{"formula": "(001) VIr2Al8 surface", "sg": "Immm, orthorhombic", "case": "11.1 Å thick film", "xc": "TM", "theoretical energy band gap [eV]": 0.00}
{"formula": "(11-20) Cd2ZnSe3 surface", "sg": "P3m1, trigonal", "case": "8.4 Å thick film", "xc": "DFT-r2SCAN", "theoretical energy band gap [eV]": 1.94, "lab value": "bulk Cd2ZnSe3 (alloy, P63mc): band gap = 1.99 eV (295 K, photoluminescence)"}
{"formula": "(010) Pt5In surface", "sg": "C2/m, monoclinic", "case": "8.5 Å thick film", "xc": "HSEsol", "theoretical energy band gap [eV]": 0.00}
{"formula": "Mo2VS3Se3", "sg": "Cm, monoclinic", "case": "free-standing 2D crystal, 2-layer stack", "xc": "rev-vdW-DF2", "theoretical energy band gap [eV]": 0.00}
{"formula": "(110) MgLaYAg surface", "sg": "P4mm, tetragonal", "case": "5.3 Å thick film", "xc": "DFT-PBEsol", "theoretical energy band gap [eV]": 0.00}
{"formula": "ZrSn2TeSSe4", "sg": "Cm", "xc": "HSE06+D3(BJ)", "theoretical energy band gap [eV]": 0.00}
{"formula": "Ti2Ta2Zn", "sg": "Fmmm", "case": "(010) surface, 8.7 Å film", "xc": "HISS", "theoretical energy band gap [eV]": 0.00}
{"formula": "(110) Mg4ZrAg5 surface", "sg": "P4/mmm, tetragonal", "case": "8.9 Å thick film", "xc": "DFT-PBEsol", "theoretical energy band gap [eV]": 0.00}
{"formula": "KScSe2", "sg": "R3m", "case": "(11-20) surface, 9.8 Å film", "xc": "HSE12s", "theoretical energy band gap [eV]": 2.52}
{"formula": "MgRuGa", "sg": "Amm2", "xc": "DFT-HSE06", "theoretical energy band gap [eV]": 0.00}
{"formula": "IrCu3", "sg": "P63/mmc", "case": "(10-10) surface, 4.5 Å film", "xc": "DFT-HSE06", "theoretical energy band gap [eV]": 0.00}
{"formula": "(11-20) Au3Ag2In4 surface", "sg": "P3m1, trigonal", "case": "9.0 Å thick film", "xc": "HSEsol", "theoretical energy band gap [eV]": 0.00}
{"formula": "CoTeI", "sg": "P2_1/m, monoclinic", "case": "free-standing 2D crystal, 2-layer stack", "xc": "rev-vdW-DF2", "theoretical energy band gap [eV]": 0.41}
{"formula": "(100) BaZrN2 surface", "sg": "P4/nmm, tetragonal", "case": "10.3 Å thick film", "xc": "DFT-HSE06", "theoretical energy band gap [eV]": 2.02, "lab value": "bulk BaZrN2 (P4/nmm): band gap = 1.97 eV (polycrystal, optical absorption edge)"}
{"formula": "MgCoO3", "sg": "R-3, rhombohedral", "xc": "DFT-HSE06", "theoretical energy band gap [eV]": 2.40}
{"formula": "PdAl3", "sg": "Pnma", "case": "(100) surface, 16.8 Å film", "xc": "DFT-r2SCAN", "theoretical energy band gap [eV]": 0.00}
{"formula": "InAl2AsSb2", "sg": "Imm2", "xc": "DFT-HSE06", "theoretical energy band gap [eV]": 1.47}
{"formula": "V8AlGe2", "sg": "C2/m, monoclinic", "xc": "r2SCAN+D3(BJ)-ATM", "theoretical energy band gap [eV]": 0.00}
{"formula": "SrAgP", "sg": "P6_3/mmc, hexagonal", "xc": "DFT-HSE06", "theoretical energy band gap [eV]": 0.88}
{"formula": "(110) Ru2RhPt surface", "sg": "P4mm, tetragonal", "case": "7.6 Å thick film", "xc": "DFT-r2SCAN", "theoretical energy band gap [eV]": 0.00}
{"formula": "La3ZnN", "case": "slab cut parallel to the (11-20) plane, ~11 Å thick, indexed on the ordered crystal's axes, outermost La replaced by Nd", "xc": "DFT-PBEsol", "theoretical energy band gap [eV]": 0.00}
{"formula": "Ru2Co2NiSi10", "case": "slab cut parallel to the (110) plane, thickness: approx. 9 Å, indexing: ordered cell", "xc": "DFT-HSE06", "theoretical energy band gap [eV]": 0.00}
{"formula": "PbAt2", "sg": "R-3m", "case": "sheet, 2 layers", "xc": "DFT-HSE06", "theoretical energy band gap [eV]": 2.50}
{"formula": "perovskite samarium scandate", "xc": "HISS", "theoretical energy band gap [eV]": 5.53, "lab value": "SmScO3 (Pnma): band gap = 5.55 eV (film, ellipsometry)"}